{"formula": "wurtzite AlN", "sg": "P63mc", "xc": "PBEsol", "single-crystal elastic constant C33 [GPa]": 357.3, "single-crystal elastic constant C44 [GPa]": 110.9, "Voigt-Reuss-Hill Poisson ratio ν_VRH": 0.253, "Vickers hardness (empirical model) [GPa]": 18.02, "longitudinal sound velocity vl (polycrystalline) [km s⁻¹]": 10.54, "transverse wave speed cT in a polycrystalline solid [km s⁻¹]": 6.061, "lab value": "C33 = 395 GPa (wurtzite), C44 = 118 GPa (hexagonal, single crystal, 298 K), Poisson's ratio = 0.25 (hexagonal, ceramic), Vickers hardness = 1230 kgf/mm² (wurtzite), longitudinal speed of sound = 10.7 km/s (ceramic, density 3.23 g/cm3), transverse speed of sound = 6.396 km/s (single crystal, average of measured single-crystal elastic constants)"}
{"formula": "MgGeN2", "sg": "P3m1", "case": "-0.75% biaxial strain in the (0001) plane", "xc": "r²SCAN+D3(BJ)", "mean atomic volume [Å^3/atom]": 12}
{"formula": "tetragonal SnGeSi4", "sg": "No. 119", "case": "+4.5% biaxial strain in the (001) plane", "xc": "PBEsol", "lattice constant a [Å]": 4.169, "c [Å]": 16.36, "mass density [g cm⁻³]": 3.548, "average nearest-neighbor distance ⟨dNN⟩ [Å]": 2.460, "shortest Sn–X distance (X in the first shell) [Å]": 2.585, "longest center-to-vertex distance in the Sn coordination polyhedron [Å]": 2.585}
{"formula": "hexagonal NiTe", "xc": "PET-OMat-S (machine-learned potential)", "remark": "without LO-TO splitting", "ω_max(Γ) [cm⁻¹]": 190}